NiGe [P213]; MACE-MPA-0 (machine-learned potential); volume: 13.0 Å³/atom; vs observed: NiGe (Pnma): volume = 13.40 Å³/atom (diffraction)
Sn3Ge3Se4Te2 [Cm]; DFT-PBEsol; mean distance from Se to its 3 nearest neighbours: 2.797 Å
Na$_3$La$_3$S$_3$Te$_2$Se [Cm, No. 8]; DFT-PBEsol (remark: doubtful); mean electron effective mass: 0.62 m_e
LiAu$_2$ZnAl [P3m1, No. 156], at the lattice parameters of MgAu$_2$ZnAl; DFT-r2SCAN; density of states within about 0.2 eV of the Fermi level: 0.339 states/eV per atom; Drude plasma energy (mean over directions): 7.025 eV; Drude plasma energy (in the basal plane): 6.559 eV; Drude plasma energy (along c): 7.874 eV; resistivity times mean free path, ρλ (mean over directions): 10.26 10⁻¹⁶ Ω m²; resistivity times mean free path, ρλ (in the basal plane): 11.94 10⁻¹⁶ Ω m²